Compound  Symmetry  System  observed  Theory  Remark  Result
titanium aluminide  P-6m2  -  -  PBE  -  volume 16.7 Å³/atom
intermetallic IrInBi  F-43m  -  -  LDA  -  formation energy -0.03 eV/atom
gold gallium chloride (AuGaCl4)  C2/m  at 1 GPa  -  PBE+D3(BJ)  -  longest distance from Cl to its first shell of neighbours 2.437 Å; change in volume -5.567 %
MgLiSn  F-43m  -  -  PBEsol  -  formation energy -0.12 eV/atom
InPS3  Immm  -  -  rev-vdW-DF2  doubtful: it includes the strain energy of another functional's geometry  formation energy -0.35 eV/atom
Cu2O  Pn-3m  -  -  PBE  -  lowest optical phonon at the zone centre (negative if imaginary) 66.98 cm⁻¹
thallium tantalum niobium oxide (Tl2TaNbO6)  P4/mmm  ε_[110] = +3%, uniaxial  -  MACE-MPA-0+D3(BJ) (machine-learned potential)  -  volume 13.7 Å³/atom
ScInSi2O7  C2  (010) biaxial strain, ε = +2%  -  r2SCAN+rVV10  -  mean electron effective mass 0.51 m_e
intermetallic MnFeNi6  P4/mmm  (001) biaxial strain, ε = -0.8%  -  LDA  -  calculated band gap 0.00 eV
indium aluminum nitride (InAlN2)  P3m1  ε_[1-100] = +2.25%, uniaxial  Al0.5In0.5N (alloy, wurtzite, P63mc): optical gap = 2.56 eV (film, sputtered on sapphire, degenerate n-type 10^20-10^21 cm-3, Burstein-Moss shifted)  GW (G₀W₀@PBE)  -  calculated band gap 1.75 eV
PtLiSi  F-43m  -  -  AM05  -  density of states within about 0.2 eV of the Fermi level 0.440 states/eV per atom; mean Fermi velocity 8.310 10⁵ m/s
scandium aluminum nitride (Sc5Al2N7)  R-3m  -  -  PET-OMat-S (machine-learned potential)  -  elastic constant C44 140.6 GPa
indium gallium phosphide (In4GaP5)  Imm2  ε_[001] = -1.2%, uniaxial  -  PBEsol  -  hole mass (harmonic mean over directions) 0.143 m_e; energy relative to the unstrained cell 0.696 meV/atom; uniaxial stress, positive in tension -0.734 GPa
HfNb3O8  Immm  -  -  MACE-MPA-0 (machine-learned potential)  -  lowest optical phonon at the zone centre (negative if imaginary) 69.32 cm⁻¹
gallium aluminum nitride (Ga2AlN3)  Cm  (001) biaxial strain, ε = +0.75%  Ga2AlN3 (alloy, P63mc): band gap = 4.09 eV (film, photoluminescence peak)  PBE0@PBE  -  calculated band gap 4.27 eV
Ga4AlP4As  Imm2  (001) biaxial strain, ε = -0.8%  -  PBEsol  -  mean electron effective mass 0.35 m_e
hcp palladium  -  -  Pd (Fm-3m): volume = 14.75 Å³/atom (diffraction)  GFN1-xTB (tight binding)  -  volume 15.9 Å³/atom
cadmium copper tungsten oxide (CdCuW2O8)  P2  -  -  PBE  doubtful: it includes the strain energy of another functional's geometry  formation energy -1.68 eV/atom
Ti2CN  R-3m  (0001) biaxial strain, ε = +2%  -  r2SCAN  -  strain normal to the (0001) plane -1.016 %
intermetallic Ti4Rh5Ni  P4/mmm  same cell size and shape as Ti4Co5Ni  -  optB88-vdW  -  density of states within about 0.2 eV of the Fermi level 0.833 states/eV per atom
rock-salt MgS  Fm-3m  +3% biaxial strain in the (001) plane  -  GW (G₀W₀@PBE)  -  calculated smallest direct gap 4.627 eV
Hf2SSeTe2  Cm  (100) biaxial strain, ε = -2%  -  PBE+D3(BJ)  -  volume 25.4 Å³/atom
Nb5B2Si  I4/mcm  -  -  SevenNet-l3i5 (machine-learned potential)  -  formation energy -0.67 eV/atom
Rb2Ni2Si2O7  P-31m  -  -  PBE+U  -  largest spin moment on one atom 1.810 μB